Formula; Symmetry; Case; Method; Remark; Result; experiment
NbTiO4; Cmmm; -; PBE; -; theoretical band gap 0.0 eV; -
ReS₂Se₆W₃; Pm; -; GFN1-xTB (tight binding); doubtful: it relaxed to a cell whose proportions differ from the given one's by over 8%; near-Fermi-level density of states (DOS, window half-width ≈ 0.4 eV) 0.215 states/eV per atom; -
TaNbN2; P-6m2; -; PBE; -; volume per atom 11 Å³/atom; -
AuFeV2O7; C2; -; r2SCAN; -; maximum site-projected spin moment 4.102 Bohr magnetons; -
AlB2-type NbB2; P6/mmm; -; LDA; -; frequency of the lowest Γ-point optical mode (negative values denote imaginary frequencies) 440.8 1/cm; -
HfPd; Pm-3m; -; MACE-MPA-0 (machine-learned potential); -; formation energy -0.6 eV atom⁻¹; HfPd (Cmcm): formation enthalpy = -134.8 kJ/mol (high-temperature mixing calorimetry at 1400 K)
ClHgN; P2₁/c; at 4 GPa; GLLB-SC; -; average electron effective mass 0.42 mₑ; -
BiCl₂CuS; Cmcm; -2% uniaxial strain along [100]; PBE+D3(BJ); -; "a-axis lattice constant 3.934 Å; b lattice parameter 12.70 Å; cell length c 8.484 Å; mass density 5.883 g/cm³; mean nearest-neighbour (NN) spacing 2.554 Å; minimum first-shell distance around Bi 2.691 Å"; BiCl2CuS (orthorhombic Cmcm): a = 3.978, b = 12.763, c = 8.604 Å (precession-assisted 3D electron diffraction, on the paper's own axes)
EuTl₂; P6₃/mmc; -; PBE; doubtful; "near-Fermi-level density of states (DOS, window half-width ≈ 0.2 eV) 0.562 states/eV per atom; spin polarization around the Fermi energy 68.18 %"; -
GeSi₃; P4̄m2; -; GW (G0W0 from PBEsol); -; theoretical smallest direct gap 1.104 eV; -
trigonal GST; -; -1% uniaxial strain along [1-100]; PBE0@PBE; -; theoretical smallest direct gap 0.996 eV; unstrained Ge2Sb2Te5 (hexagonal, P-3m1): optical gap = 0.5 eV
In (indium); Pm3̄m; -; PBEsol; -; near-Fermi-level density of states (DOS, window half-width ≈ 0.4 eV) 0.521 states/eV per atom; -
Ca2SiCO6; R32; -; PBE; -; "G_VRH 30.15 GPa; aggregate Young's modulus Y (VRH) 78.88 GPa; c11 140.9 GPa; c12 56.59 GPa; c13 44.17 GPa"; -
B₅N₆Sc; P3m1; -; MACE-MPA-0 (machine-learned potential); -; frequency of the lowest Γ-point optical mode (negative values denote imaginary frequencies) 69.40 1/cm; -
HfO₂ (hafnium oxide); P4₂/nmc; -2% uniaxial strain along [001]; PBEsol; -; "a-axis lattice constant 3.573 Å; cell length c 5.041 Å; mass density 10.86 g/cm³; mean nearest-neighbour (NN) spacing 2.076 Å; minimum first-shell distance around Hf 2.076 Å; longest Hf–neighbour distance in the first coordination sphere 2.309 Å"; unstrained HfO2 (tetragonal, P42/nmc): density = 10.01 g/cm³ (high-temperature phase)
C₂IrY; Amm2; -; PBE; -; volume per atom 14 Å³/atom; -